First-principles data

GGA-PBEsol predicts that P substituting for O (next to 2 Ti) in Ba2TiNbO6 (Cmmm) (1 in 18) has a near-Fermi-level density of states (DOS, window half-width ≈ 0.4 eV) of 0.178 states/eV per atom.
GGA-PBEsol predicts that ordered Ge0.5Sn0.5O2 (C2, no. 5) has an E_form of -1.47 eV per atom.
GGA-PBEsol gives a (110)-oriented film of Li-Ru-Ga compound LiRuGa2 (~11 Å thick) a near-Fermi-level density of states (DOS, window half-width ≈ 0.2 eV) of 0.462 states/eV per atom.
Experimentally, SiO2 (hexagonal, P3121) has a band gap of 8.9 eV (direct). rSCAN gives coesite (SiO2) a calculated largest gap near EF of 6.472 eV and a calculated energy gap between occupied and unoccupied states of 6.472 eV.
HSE06@PBE predicts that a two-dimensional (2D) nanosheet of InGaSeTe (R3m, no. 160) (3L) (remark: doubtful) has an electron affinity χ of 4.40 eV.
GGA-PBE predicts that the tetragonal GeAs(100) surface (16.8 Å slab) has an average distance from each atom to its closest neighbor of 2.521 angstrom, a film thickness (nucleus to nucleus) of 14.78 angstrom and a shortest interatomic distance of 2.511 angstrom.
r²SCAN gives a neutral missing nitrogen atom in ordered Zr0.5Ti0.5N (P3m1, no. 156) (calculated in a cell of 36 atoms) a mean outward displacement of first-shell atoms from the defect site of 0.047 angstrom and a largest host-atom relaxation distance of 0.154 angstrom.
HSEsol predicts that the ordered CdSe0.5Te0.5(11-20) surface (P3m1, no. 156) (11.3 Å slab) has a calculated electronic band gap of 1.94 eV.
PW91 predicts that the (0001) face of Cu-Al compound Cu2Al3 (P-3m1, no. 164) (15.0 Å slab) has an E_vac − EF of 4.26 eV.
LDA gives SnBiSbTe4 (R-3m, no. 166) (remark: doubtful: it includes the strain energy of another functional's geometry) an E_form of -0.20 eV per atom.
GGA-PBEsol predicts that the (001) face of W-Mo compound W2Mo (I4/mmm, no. 139) (9.4 Å slab) has a surface energy γ of 4.33 J m⁻².
r²SCAN gives scandium aluminum oxide (ScAlO3) (Cm, no. 8) (remark: doubtful: it includes the strain energy of another functional's geometry) an E_form of -3.47 eV per atom.
When bulk GeO2 (hexagonal, quartz type, P3121) is measured, the band gap is 6.6 eV. r²SCAN gives the hexagonal GeO2(0001) surface (7.6 Å slab) a calculated electronic band gap of 3.40 eV.
HSE03 gives F substituting for O (5-fold site) in SrRuO3 (Imma) (1 in 18) a total magnetization of the cell of 11 Bohr magnetons and a maximum site-projected spin moment of 1.136 Bohr magnetons.
GGA-PBE predicts that ordered GeTe0.5S0.5 (P4/mmm, no. 123) has a cell volume per atom of 24.0 Å3/atom.
HSE06@PBE predicts that a two-dimensional (2D) nanosheet of Bi2Te2Se (remark: doubtful) has an IP of 5.73 eV.
Measurements on CaO (Fm-3m) find a band gap of 6.9 eV (rocksalt). HSE06@PBE gives B1 CaO a calculated electronic band gap of 5.62 eV.
LDA gives the ordered CdS0.5Te0.5(11-20) surface (R3m, no. 160) (8.9 Å slab) an electron affinity χ of 4.25 eV.
GGA-PBE predicts that the Pb3SSeTe(11-20) surface (P3m1, no. 156) (8.6 Å slab) (remark: doubtful: it includes the strain energy of another functional's geometry) has a surface energy γ of 0.23 J m⁻².
LDA gives In substituting for Zn in Cd2ZnTe3 (P3m1) (1 in 4) (remark: doubtful: it includes the strain energy of another functional's geometry) a substitution energy E_sub of 0.84 eV.
Experiment gives Ga0.75Al0.25N (alloy, P63mc) a band gap of 3.95 eV (film, 106 nm, 300 K, spectroscopic ellipsometry). HSE06@PBE gives neutral gallium on the aluminum site in ordered Ga0.75Al0.25N (C2/m, no. 12) (calculated in a cell of 32 atoms) a calculated largest gap near EF of 2.008 eV and a calculated energy gap between occupied and unoccupied states of 2.008 eV.
GGA-PBE gives a neutral missing zinc atom (site 4 of 5) in magnesium zinc oxide (MgZn5O6) (Cm, no. 8) (calculated in a cell of 24 atoms) a calculated largest gap near EF of 1.297 eV and a calculated energy gap between occupied and unoccupied states of 0.000 eV.
r2SCAN+D3(BJ) gives a neutral S vacancy (3-fold site) in a sheet of Sb4S3Te3 (20-atom cell) (remark: doubtful) a calculated largest gap near EF of 0.441 eV.
PET-OMat-S (machine-learned potential) predicts that zirconium titanium nitride (ZrTi5N6) (C2/m, no. 12) has a B0 of 258 GPa.
GGA-PBE predicts that a sheet of InFe3O4Cl4 (remark: not the ground state) has a calculated electronic band gap of 0.00 eV.
GGA-PBE predicts that a neutral missing selenium atom (next to 3 V) in vanadium tantalum selenide (VTaSe4) (P-6m2, no. 187) (24-atom simulation cell, -0.8% equibiaxial strain parallel to (0001)) has a near-Fermi-level density of states (DOS, window half-width ≈ 0.4 eV) of 0.591 states/eV per atom.
GGA-PBE predicts that half-Heusler ScPtSb has an effective mass of electrons of 1.13 m₀.
MACE-MPA-0 (machine-learned potential) predicts that the (10-10) face of indium gallium bismuth iodide (InGaBiI) (P63mc, no. 186) (8.8 Å slab) has a surface energy γ of 0.10 J m⁻².
LDA predicts that the (001) surface of GaScO3 (C2/m) (11.7 Å film) has an IP of 6.95 eV.
PBEsol+D3(BJ) gives a neutral missing oxygen atom (next to 1 Ge, 1 O, 1 Si and 1 Sn) in SnGeSi2O8 (Cmm2, no. 35) (24 atoms per supercell, pure elements as reference) (remark: doubtful: it includes the strain energy of another functional's geometry) a defect formation energy of 4.17 eV.
GGA-PBE gives Hf2ZrTi2N5 (C2/m) a near-Fermi-level density of states (DOS, window half-width ≈ 0.4 eV) of 0.384 states/eV per atom.
Measurements on Si (Fd-3m) find a volume of 20.02 Å³/atom (298 K, diffraction). RPBE gives diamond cubic Si (Fd-3m) a cell volume per atom of 20.6 Å3/atom.